| Crystal | Symmetry | Case | Theory | Result | observed |
|---|---|---|---|---|---|
| InAlSb2 | P3m1 | under -1% of biaxial strain in the (0001) plane | DFT-PBEsol | lattice constant a 4.425 Å; lattice constant c 7.394 Å | - |
| TiMo2RuN2 | Imm2 | W substituting for Mo (site 2 of 2), 10% W | DFT-PBEsol | lattice constant a 4.178 Å; lattice constant b 4.180 Å; lattice constant c 7.938 Å; mean distance from the doped site to its 3 nearest neighbours 2.094 Å; change in volume per atom 0.129 % | - |
| Nb2InC MAX phase | P63/mmc | - | DFT-r2SCAN | lattice constant a 3.186 Å; lattice constant c 14.41 Å | a = 3.172, c = 14.37 Å (powder) |
| sulvanite Cu3VS4 | P-43m | Ti substituting for V, 1 in 4 | DFT-PBE | lattice constant a 5.456 Å; mean distance from the doped site to its 4 nearest neighbours 2.282 Å; change in volume per atom 1.151 % | - |
| B2 CoAl | Pm-3m | Ni dopant on a Co site (NiCo), 6.25% Ni | DFT-PBEsol | lattice constant a 2.826 Å; mean distance from the doped site to its 8 nearest neighbours 2.461 Å; change in volume per atom 0.351 % | - |
| Sr3CrN3 | P63/m | - | DFT-r2SCAN | lattice constant a 7.788 Å; lattice constant c 5.227 Å | a = 7.724, c = 5.249 Å (single crystal, single-crystal X-ray diffraction) |
| AlB2P2As | Cm | Si dopant on a P site (SiP) (4-fold site), under +3% of biaxial strain in the (10-10) plane (on the ordered crystal's own axes), 1 in 8 | DFT-PBEsol | lattice constant a 5.737 Å; lattice constant b 3.445 Å; lattice constant c 9.250 Å; mean distance from the doped site to its 4 nearest neighbours 2.069 Å; change in volume per atom 0.994 % | - |
| Se | P3121 | Sb substituting for Se, 3.7% Sb | PBE+D3(BJ) | lattice constant a 4.054 Å; lattice constant c 5.143 Å; mean distance from the doped site to its 2 nearest neighbours 2.662 Å; change in volume per atom -0.167 % | - |
| AgInTe2 | R-3m | Zn substituting for In, 1 in 7 | DFT-r2SCAN | lattice constant a 4.236 Å; lattice constant c 20.67 Å; mean distance from the doped site to its 6 nearest neighbours 2.910 Å; change in volume per atom -1.631 % | - |
| In5GaP5Sb | P3m1 | - | DFT-PBE | lattice constant a 4.236 Å; lattice constant c 20.89 Å | - |
| CuO | F-43m | - | DFT-r2SCAN | lattice constant a 4.470 Å | - |
| AgF2 | P21/c | - | PBE+D3(BJ) | lattice constant a 3.744 Å; lattice constant b 5.180 Å; lattice constant c 5.873 Å; density 5.263 g/cm³; mean distance to the nearest neighbour 2.093 Å; β of the conventional cell 126.1 ° | AgF2 (orthorhombic, Pbca): density = 5.942 g/cm³ |